Simulation summary

[r²SCAN] ditantalum pentoxide (Ta₂O₅) (space group C2/m) (remark: doubtful: it relaxed to a cell whose proportions differ from the given one's by over 8%): volume per atom = 17.5 Å^3/atom [measured: Ta2O5 (Pmmm): volume 12.73 Å³/atom (diffraction)]
[PET-OMAD-S (machine-learned potential)] Ta2Nb7 (space group C2/m), at 2 GPa: volume per atom = 17.4 Å^3/atom
[GFN1-xTB (tight binding)] CoNb₆ (space group I4/mmm), +1.5% uniaxial strain along [001]: volume per atom = 17.3 Å^3/atom
[rVV10] PdNb2S6 (space group C2/m), +1% uniaxial strain along [010]: volume per atom = 20.1 Å^3/atom
[r²SCAN] CsIH6 (space group R-3m): volume per atom = 19.5 Å^3/atom
[r²SCAN] Ir₇Ag (space group Fm3̄m): volume per atom = 14.5 Å^3/atom
[LDA] ZrPdSi (space group P6₃mc): volume per atom = 16.4 Å^3/atom
[LDA] Hf3IrHg2Al3 (space group P-62m), at 12 GPa: volume per atom = 16.6 Å^3/atom